DFT results

## LaVMnP₂ in I-4m2
rVV10 results
remark: doubtful
lowest optical phonon at the zone centre (negative if imaginary): 103.8 cm⁻¹

## Mo₂ReS₄Se₂ in Cm, (001) plane strained biaxially by -0.75%
r2SCAN+D3(BJ) results
energy relative to the unstrained cell: 0.636 meV/atom
mean in-plane stress, positive in tension: -0.579 GPa

## TiVPtTe₆ in Cm
rev-vdW-DF2 results
density of states within about 0.2 eV of the Fermi level: 0.497 states/eV per atom
spin polarisation near the Fermi level: 23.52 %
largest spin moment on one atom: 1.420 μB

## CoNi2Ge in P4/mmm
AM05 results
density of states within about 0.2 eV of the Fermi level: 1.186 states/eV per atom
mean Fermi velocity: 1.500 10⁵ m/s
spin polarisation near the Fermi level: -23.80 %
largest spin moment on one atom: 0.379 μB

## M'-LuTaO4 in P2/c, +0.75% biaxial strain in the (010) plane
PBEsol results
onset of strong absorption (10 per μm): 4.513 eV
reflectance at 589 nm: 16.35 %
refractive index at 589 nm: 2.358
extinction coefficient at 589 nm: 0.000
refractive index at 193 nm: 2.425
extinction coefficient at 193 nm: 1.019

## CoRh₃As₄S₄ in R3
HSE06 results
lattice constant a: 8.081 Å
lattice constant c: 9.904 Å
density: 7.075 g/cm³
mean distance to the nearest neighbour: 2.303 Å

## CdScPdNi in F-43m
PET-OMat-S (machine-learned potential) results
volume: 16.6 Å³ per atom

## SiHBr3 in P63, at 8 GPa
HSE06+BSE results
binding energy of the lowest direct exciton: 0.511 eV
refractive index at 589 nm with excitons: 2.189

## Cd₂CoC₁₀N₄O₈H₁₄Cl₄ in P-1
r2SCAN+rVV10 results
net moment: 0.07 μB per atom

## RbIrAsO₆ in P312
vdW-DF-C09 results
remark: doubtful: it includes the strain energy of another functional's geometry
energy of formation: -1.27 eV per atom

## BiI in Pm-3m
PET-OMat-S (machine-learned potential) results
remark: doubtful: it includes the strain energy of another functional's geometry
energy relative to the C2/m structure: 564.2 meV/atom

## BaFeRhO₆ in P312, under an applied pressure of 4.5 GPa
LDA results
density of states within about 0.2 eV of the Fermi level: 0.314 states/eV per atom
spin polarisation near the Fermi level: 17.68 %
largest spin moment on one atom: 1.544 μB

## Ag₂HgGeS₂Te₂ in Fmm2
PET-OMat-S (machine-learned potential) results
volume: 28.5 Å³ per atom

## W2AlInS8 in C2/m, C2/m order with 100% unlike pairs
rMS-RPBEl results
theoretical band gap: 0.30 eV

## Cd₃Be₂STe₄ in Cm
r2SCAN+D3(BJ) results
volume: 27.1 Å³ per atom

## Mg₂AlBiO₆ in R3
HSE06 results
volume: 10.5 Å³ per atom

## C₄H₈N₂O₂Se in P-1, (010) plane strained biaxially by -0.5%
rVV10 results
remark: doubtful
mean electron mass: 3.58 electron masses

## Al (aluminum) in Fm-3m
LDA results
transverse speed of sound in a polycrystal: 3.340 km/s
elastic Debye temperature: 446.0 K
observed: transverse speed of sound 3.13 km/s (polycrystal, commercial purity foil, ultrasonic velocity), Debye temperature 398 K (representative value)

## CuAgB₂Se₄ in I-4
HSE06 results
theoretical band gap: 2.66 eV

## CaGa₂S₄ (calcium thiogallate) in I422
MACE-MPA-0 (machine-learned potential) results
volume: 22.5 Å³ per atom
observed: CaGa2S4 (P21/c): volume 22.55 Å³/atom (270 K, diffraction)

## GaAlBi₂ in Pmm2, (001) plane strained biaxially by +3%
BEEF-vdW results
remark: doubtful
energy relative to the unstrained cell: 9.358 meV/atom

## ScSeS in P-1
HSE06 results
energy of formation: -1.69 eV per atom

## Mg₂LaBiO₆ in R3, R3 configuration, 50% heteroatomic pairs
TASK results
theoretical band gap: 1.32 eV

## NbB₄ in Immm
HISS results
theoretical band gap: 0.00 eV

## Zn₅In₂S₈ in I-4m2, uniaxially strained by +1.6% along [110]
PET-OMat-S+D3(BJ) (machine-learned potential) results
volume: 21.4 Å³ per atom

## Ti₂Al₂C₃ in C2/m
r²SCAN results
mean distance from the Ti site to its 5 nearest neighbours: 2.162 Å

## V₃MoCo₃Al in P-6m2
PBEsol results
theoretical band gap: 0.00 eV

## Nd2MnReSn2 in P-4m2, at 1.5 GPa
PBEsol results
lattice constant a: 4.396 Å
lattice constant c: 7.094 Å
density: 9.289 g/cm³
mean distance to the nearest neighbour: 2.836 Å
shortest distance from Mn to its first shell of neighbours: 2.707 Å
longest distance from Mn to its first shell of neighbours: 2.707 Å

## Na₂CAs₂ in I4/mmm
PBEsol results
theoretical band gap: 0.84 eV

## HfTiZr₂O₂ in Cm
PBEsol results
density of states within about 0.4 eV of the Fermi level: 0.410 states/eV per atom
energy relative to the Pm order with 46% unlike pairs: -3.516 meV/atom

## SrNiO₃ (strontium nickelate) in Pm-3m
HSE12s results
remark: doubtful
volume: 11.2 Å³ per atom

## Pd₃Se₄ in Fd-3m, same cell size and shape as Mn₃Se₄
PBEsol results
density of states within about 0.4 eV of the Fermi level: 0.500 states/eV per atom
shear modulus (Hill average): 13.48 GPa
Young's modulus (Hill average): 38.98 GPa
elastic constant C11: 133.5 GPa
elastic constant C12: 111.5 GPa
elastic constant C44: 15.48 GPa